When 2H-gallium(II) sulfide (structure relaxed with r2SCAN+rVV10) is calculated with r²SCANh, the computed VBM–CBM gap is 2.42 eV. In the lab, it shows a band gap of 2.58 eV (2H beta layered hexagonal, 300 K, optical absorption).
We ran B3LYP on Co4Nb2O9 [P-3c1] and found that its lattice parameter a is 5.216 Å and its lattice parameter c is 14.263 Å. In experiments on Co4Nb2O9 (P-3c1), a = 5.177, c = 14.168 Å (diffraction).
We ran HSE on HoRh [Pm-3m] (remark: 4f moments left out) and found that its magnetic moment per atom is 0.00 μ_B/atom.
When disodium octaborate (Na2B8O13) [P21/c] is calculated with LAK, the atomic volume is 10.3 Å³/atom. Experimentally, Na2B8O13 (P21/c) has a volume of 10.60 Å³/atom (diffraction).
We ran rVV10 on LaAu2Ge2 [I4/mmm] and found that its atomic volume is 22.1 Å³/atom.
When erbium monosilicide (ErSi) [Cmcm] is calculated with r²SCANh, the atomic volume is 20.7 Å³/atom. Experimentally, it has a volume of 20.49 Å³/atom (diffraction).
We ran LAK on FeB-type thorium monosilicide and found that its lattice parameter a is 8.037 Å, its b-axis length is 4.160 Å and its lattice parameter c is 5.982 Å. In the lab, ThSi (Pnma) shows a = 7.88, b = 4.15, c = 5.89 Å (diffraction, on the paper's own axes).
We ran r²SCAN on rock-salt cesium fluoride [Fm-3m] and found that its heat of formation is -2.85 eV/atom. As measured, CsF (Fm-3m) has a formation enthalpy of -133 kcal/mol (298 K).
When YbCd6 [I23] is calculated with GGA-PBEsol, the atomic volume is 21.8 Å³/atom. In the lab, it shows a volume of 22.76 Å³/atom (diffraction).
When Ba3InS4Cl [I4/mcm] (structure relaxed with r2SCAN+rVV10) is calculated with r²SCAN0, the computed VBM–CBM gap is 4.85 eV.
We ran PBE+D3 on fluorite CdF2 [Fm-3m] and found that its atomic volume is 13.4 Å³/atom. Measurements on it find a volume of 13.03 Å³/atom (diffraction).
When platinum diselenide (PtSe2) [P-3m1] is calculated with revPBE (remark: it relaxed far from the starting structure; without LO-TO splitting), the top zone-centre optical mode is 220 cm⁻¹.
We ran BEEF-vdW on hexagonal dinickel phosphide and found that its magnetic moment per atom is 0.00 μ_B/atom.
When cubic hafnium(IV) nitride is calculated with rVV10, the lattice parameter a is 6.785 Å. In the lab, it shows a = 6.701 Å (Th3P4 type).
We ran r²SCAN0 on barium nickel tungstate (Ba2NiWO6) [Fm-3m] and found that its m_spin(Ni) is 1.78 μ_B. Experiment gives it an ordered moment of 2.3 μB (perovskite, for Ni, neutron diffraction).
When samarium oxide (Sm2O3) [C2/m] (based on the r2SCAN crystal structure) is calculated with HISS (remark: 4f levels left out), the computed direct band gap is 6.14 eV. As measured, Sm2O3 (B-form, C2/m) has an optical gap of 5.04 eV (film, 298 K, UV absorption edge).